DFT results

We ran SCAN+rVV10 on rhombohedral HfSiC₂ (R3m) and found that its calculated band gap Eg is 1.6 eV.
When orthorhombic Mg₃ScS₄ (Cmmm) is calculated with r2SCAN, the DOS within ~0.2 eV of EF is 0.329 states/eV per atom.
When rhombohedral SnBiTe₃ (R3̄) is calculated with r²SCAN+D3(BJ), the effective mass of electrons is 0.10 m₀.
We ran PBEsol on orthorhombic Ga₂SeTe₂ (Imm2) (+3% (001) biaxial strain, out-of-plane dimension fixed) (remark: doubtful) and found that its static dielectric constant ε0 is 13.
We ran r2SCAN on MgLaPt (P4/nmm) and found that its DOS within ~0.2 eV of EF is 0.638 states/eV per atom, its intraband plasma frequency ωp (isotropic average) is 4.078 eV, its Drude ħω_p (ab-plane component) is 4.593 eV, its c-axis Drude plasma frequency is 2.776 eV, its orientationally averaged ρλ figure of merit is 15.27 10⁻¹⁶ Ω m² and its ρλ perpendicular to the c-axis is 12.23 10⁻¹⁶ Ω m².
We ran PBEsol on monoclinic CrBiO₄ (C2/c) (remark: doubtful: it relaxed to a cell whose proportions differ from the given one's by over 8%) and found that its speed of sound (longitudinal, polycrystalline) is 5.112 km s⁻¹, its vt (polycrystal) is 2.410 km s⁻¹ and its Debye temperature (elastic) is 348.1 K.
We ran r²SCAN+rVV10 on cubic Cu₃In (Pm3̄m) and found that its average volume per atom is 14 A^3/atom.
In experiments on Cs2AgInCl6 (Fm-3m), the highest zone-centre phonon is 298 cm⁻¹ (powder, Raman spectroscopy). We ran r2SCAN on Cs2AgInCl6 double perovskite (Fm-3m) (remark: without LO-TO splitting) and found that its top zone-centre optical mode is 283 cm⁻¹.